Computed values

crystal & space group & system & method & calculated minimum vertical band gap [eV] & experiment \\
\hline
rocksalt gallium nitride & - & (001) surface plane, 8.4 Å film & DFT-PBE & 1.903 & bulk GaN (P63mc): band gap 3.39 eV (bulk) \\
WSeTe & Pnma & 2D form, 2 layers & PBE+D3(BJ) & 1.153 & - \\
HfPtS2Se2 & Pm & - & DFT (LDA) & 0.647 & - \\
orthorhombic tridymite (silica) & C222₁ & (110) surface plane, 4.3 Å film & HSE06@PBE & 7.407 & bulk SiO2 (P42/mnm): optical gap 8.75 eV (single crystal, 290 K, optical absorption threshold) \\
Ge₃Si₃P₄As₂ & Cm & 2D form, 1 layer & DFT (LDA) & 1.732 & - \\
chalcopyrite copper gallium diselenide & - & (110) surface plane, 5.9 Å film & GLLB-SC & 1.887 & bulk CuGaSe2 (chalcopyrite, I-42d): band gap 1.68 eV (300 K) \\
tin disulfide & Fd3̄m & - & DFT-PBE & 1.214 & SnS2 (P-3m1): smallest direct gap 2.88 eV (optical measurement) \\
Cd₂SSe & R3m & - & DFT-PBE & 0.627 & - \\
KYC4 & C2/m & (010) surface, 7.7 Å film & DFT-PBE & 2.672 & - \\
SrTaNO2 & Pmc21 & (010) surface, 11.5 Å film & DFT-PBEsol & 1.856 & bulk SrTaNO2 (I4/mcm): optical gap 2.1 eV (powder, diffuse reflectance onset) \\
SnGeN₂ & Ima2 & (010) surface plane, 3.9 Å film & PBE0@PBE & 2.882 & - \\
InGaAlP₃ & Imm2 & (010) surface plane, 5.9 Å film & HSE06@PBE & 1.467 & - \\
Bi₂TeSe₂ & C2/m & 2D form, 2 layers & DFT-HSE06 & 0.907 & bulk Bi2TeSe2 (alloy, R-3m): band gap 0.25 eV (ARPES at 10-80 K) \\
theta-alumina & - & (100) surface plane, 11.5 Å film & HSE06@PBE & 6.288 & bulk Al2O3 (α (sapphire), R-3c): band gap 8.8 eV \\
Ta2Mo2O11 & R-3m & sheet, 2 layers & HSE06@PBE & 4.411 & - \\
arsenic trisulfide & P1̄ & 2D form, 1 layer & HSE06@PBE & 3.172 & bulk As2S3 (phase not stated): smallest direct gap 2.9 eV (single crystal, 10 K, strong direct-transition edge, optical absorption) \\